Simulation summary

monoclinic InO7ScSi2 [C2, monoclinic] | LDA | theoretical width of the largest electronic gap close to E_F 3.527 eV | theoretical gap between the highest occupied and lowest unoccupied levels 3.527 eV
Ge3SiO8 [R-3], Sb substituting for Ge, 1 in 6 | LDA | theoretical width of the largest electronic gap close to E_F 0.919 eV | theoretical gap between the highest occupied and lowest unoccupied levels 0.000 eV
SiSn [P-6m2] | PBE0 | theoretical width of the largest electronic gap close to E_F 1.355 eV | theoretical gap between the highest occupied and lowest unoccupied levels 1.355 eV
orthorhombic BaCl2, Cl-site Te (12-fold site), 6.25% Te | HSE06@PBE | theoretical width of the largest electronic gap close to E_F 2.998 eV | theoretical gap between the highest occupied and lowest unoccupied levels 1.269 eV | net spin magnetic moment per cell 1 μB | maximum local spin moment 0.325 μB
monoclinic ordered Sn0.1Si0.9 [Cm, monoclinic] | HSE | theoretical width of the largest electronic gap close to E_F 1.000 eV | theoretical gap between the highest occupied and lowest unoccupied levels 1.000 eV
BiSbTe3, freestanding sheet | HSE06@PBE | theoretical width of the largest electronic gap close to E_F 1.188 eV | theoretical gap between the highest occupied and lowest unoccupied levels 1.188 eV
zinc-blende ZnS [F-43m], As substituting for S, 1 in 16 | PBE+D3 | theoretical width of the largest electronic gap close to E_F 1.774 eV | theoretical gap between the highest occupied and lowest unoccupied levels 0.000 eV [lab value: undoped ZnS (sphalerite, F-43m): band gap = 3.67 eV]
monoclinic Ge5Si [Cm, monoclinic], under +1% of biaxial strain in the (001) plane | LAK | theoretical width of the largest electronic gap close to E_F 0.823 eV | theoretical gap between the highest occupied and lowest unoccupied levels 0.823 eV
trigonal ordered Ga0.5Al0.5N [P3m1, trigonal], Al-site Zn (site 2 of 3), 16.7% Zn | PBEsol+U | theoretical width of the largest electronic gap close to E_F 1.539 eV | theoretical gap between the highest occupied and lowest unoccupied levels 0.000 eV
ordered GeS0.5Se0.5, Ge-site Al (next to 2 S and 1 Se) in a sheet, 12.5% Al | HSE03 | theoretical width of the largest electronic gap close to E_F 0.426 eV | theoretical gap between the highest occupied and lowest unoccupied levels 0.000 eV
tetragonal CuGaI4 [I-4, tetragonal], neutral antisite Ga on the Cu sublattice, 30-atom cell | HSE | theoretical width of the largest electronic gap close to E_F 2.361 eV | theoretical gap between the highest occupied and lowest unoccupied levels 2.361 eV
tetragonal ordered Ge0.5Si2.5N4 [I-4, tetragonal], neutral antisite Ge on the Si sublattice (site 2 of 2), 28-atom cell | HSE06@PBE | theoretical width of the largest electronic gap close to E_F 5.097 eV | theoretical gap between the highest occupied and lowest unoccupied levels 5.097 eV
GaSe, neutral antisite Ga on the Se sublattice in a sheet, 36-atom cell | PBEsol+D3(BJ) | theoretical width of the largest electronic gap close to E_F 0.928 eV | theoretical gap between the highest occupied and lowest unoccupied levels 0.000 eV
orthorhombic ordered Ga0.25Al0.75N [Pmc2_1, orthorhombic], neutral N-site vacancy (site 1 of 4), 32-atom cell | HSEsol | theoretical width of the largest electronic gap close to E_F 2.728 eV | theoretical gap between the highest occupied and lowest unoccupied levels 0.000 eV [lab value: Ga0.25Al0.75N (alloy, P63mc): band gap = 5.2 eV (film, doped, 295 K, photoluminescence)]
tetragonal K3NbO9Ta2 [P4/mmm, tetragonal] | r²SCAN | theoretical width of the largest electronic gap close to E_F 1.968 eV | theoretical gap between the highest occupied and lowest unoccupied levels 1.968 eV
trigonal SeTe5Zn6 [P3m1, trigonal], neutral Te-site vacancy (site 1 of 5), 36-atom cell | GGA-PBE | theoretical width of the largest electronic gap close to E_F 0.876 eV | theoretical gap between the highest occupied and lowest unoccupied levels 0.876 eV